First-principles data

We ran r²SCAN+rVV10 on C₄H₄Al₂Br₆N₂ in P2₁/c and found that its V/N is 20 Å³ per atom. Experimentally, it has a volume of 20.47 Å³/atom (123 K, diffraction).
We ran DFT-r2SCAN on CsOsF₆ in R-3 and found that its V/N is 18 Å³ per atom.
When La₂MgS₄ in Pnma is calculated with r²SCAN+rVV10, the V/N is 28 Å³ per atom.
When Ca₅YGa₆ in Immm is calculated with DFT-r2SCAN, the V/N is 24 Å³ per atom.